In experiments on ZnS (F-43m), the band gap is 3.6 eV (sphalerite, at Γ). With SCAN, we obtain for zinc-blende ZnS (F$\bar{4}$3m, No. 216) a calculated band gap E$_{g}$ of 2.72 eV.

In the lab, AlGa2N3 (alloy, P63mc) shows a band gap of 4.09 eV (film, photoluminescence peak). With PBE+D3(BJ), we obtain for AlGa$_{2}$N$_{3}$ (P3m1, No. 156) ((10$\bar{1}$0) plane strained biaxially by -1.6%) a calculated band gap E$_{g}$ of 2.59 eV.

Calculations on FePdSi4 (R-3m) (-0.75% biaxial strain in the (0001) plane) with PBEsol yield a calculated band gap E$_{g}$ of 0.00 eV.

With HSE06@PBE, we obtain for t-barium tetrafluorostannate (+3% [110] uniaxial strain, lateral dimensions fixed) a calculated band gap E$_{g}$ of 4.37 eV.

With HSE03, we obtain for CuInO (P4$_{3}$22, No. 95) (remark: doubtful: the step to a band edge, which was taken from another method's bands, may not hold here) a calculated band gap E$_{g}$ of 0.00 eV.

With r2SCAN, we obtain for AlGa$_{2}$In$_{2}$N$_{5}$ (C222$_{1}$, No. 20) a calculated band gap E$_{g}$ of 1.03 eV.

With HSE06@PBE, we obtain for WTeMo$_{2}$O$_{12}$ (Cm, No. 8) ((001) in-plane biaxial strain of -1.5%, no out-of-plane cell relaxation) a calculated band gap E$_{g}$ of 2.76 eV.

Calculations on Ta$_{2}$LiNaO$_{6}$ (R3, No. 146) ((10$\bar{1}$0) in-plane biaxial strain of -3%, no out-of-plane cell relaxation) with HSE06@PBE yield a calculated band gap E$_{g}$ of 5.30 eV.

With HSE06, we obtain for Ge4SSeTe2 (Pm) (ε_biax = -1.5% in the (010) plane) a calculated band gap E$_{g}$ of 0.32 eV.

With HSE06@PBE, we obtain for CdB2HfO6 (R-3) (+2.4% biaxial strain in the (0001) plane, other dimensions held) a calculated band gap E$_{g}$ of 5.27 eV.

With revPBE, we obtain for Al$_{2}$Ag$_{2}$Sr (I4/mmm, No. 139) (in the SrAg$_{2}$Sn$_{2}$ lattice) a calculated band gap E$_{g}$ of 0.00 eV.

Calculations on Al$_{2}$ScLaO$_{6}$ (R32, No. 155) with r2SCAN+D3(BJ)-ATM yield a calculated band gap E$_{g}$ of 4.23 eV.

As measured, Si0.5Ge0.5 (alloy, amorphous) has an optical gap of 1.45 eV (film, hydrogenated a-Si,Ge:H, about 50 at.% Ge, glow discharge, Tauc plot). Calculations on SiGe (Imm2, No. 44) with GW (G0W0 from PBE) yield a calculated band gap E$_{g}$ of 0.96 eV.

Measurements on MgSiO3 (enstatite, Pbca) find a band gap of 8.8 eV (300 K, normal-incidence specular reflectance). With HSE06@PBE, we obtain for bridgmanite (magnesium metasilicate) (Pnma, No. 62) a calculated band gap E$_{g}$ of 8.30 eV.

Calculations on SnTiSr$_{2}$O$_{6}$ (I4/m, No. 87) (uniaxial strain ε = -1.6% along [100]) with PBEsol yield a calculated band gap E$_{g}$ of 3.13 eV.

Calculations on TiHfPb$_{2}$O$_{6}$ (P4mm, No. 99) with PBE0 yield a calculated band gap E$_{g}$ of 4.49 eV.

In experiments on unstrained Cu2ZnSnSe4 (I-4), the band gap is 1.0 eV (direct). Calculations on CZTSe (I$\bar{4}$2m, No. 121) ((001) plane strained biaxially by +4.5%) with HSE06 yield a calculated band gap E$_{g}$ of 0.18 eV.

Calculations on a sheet of MoSe2 (-1.2% uniaxial strain in its plane, at right angles to a shortest lattice vector) with PBEsol yield a calculated band gap E$_{g}$ of 1.59 eV.

With HSE06@PBE, we obtain for a two-dimensional crystal of BiSnSbTe$_{4}$ (remark: doubtful: the step to a band edge, which was taken from another method's bands, may not hold here) a calculated band gap E$_{g}$ of 0.85 eV.

With WC, we obtain for Zn$_{2}$CdMgO$_{4}$ (Pm, No. 6) ([100]–[010] shear strain: +1.5%) a calculated band gap E$_{g}$ of 0.74 eV.

Calculations on SiGe$_{5}$N$_{8}$ (Pm, No. 6) ((001) plane strained biaxially by -1.5%) with HSE06@PBE yield a calculated band gap E$_{g}$ of 4.18 eV.

Calculations on Ba$_{6}$LiNaN$_{2}$ (P$\bar{6}$m2, No. 187) ((0001) plane strained biaxially by +2%) with PBEsol yield a calculated band gap E$_{g}$ of 0.00 eV.

Experimentally, unstrained NaNbO3 (Pbcm) has a band gap of 3.48 eV. With LDA, we obtain for NaNbO3 (R3m) (+1.2% biaxial strain in the (11-20) plane) a calculated band gap E$_{g}$ of 2.35 eV.

With PBE0@PBE, we obtain for a two-dimensional crystal of Ge$_{2}$SSe a calculated band gap E$_{g}$ of 1.99 eV.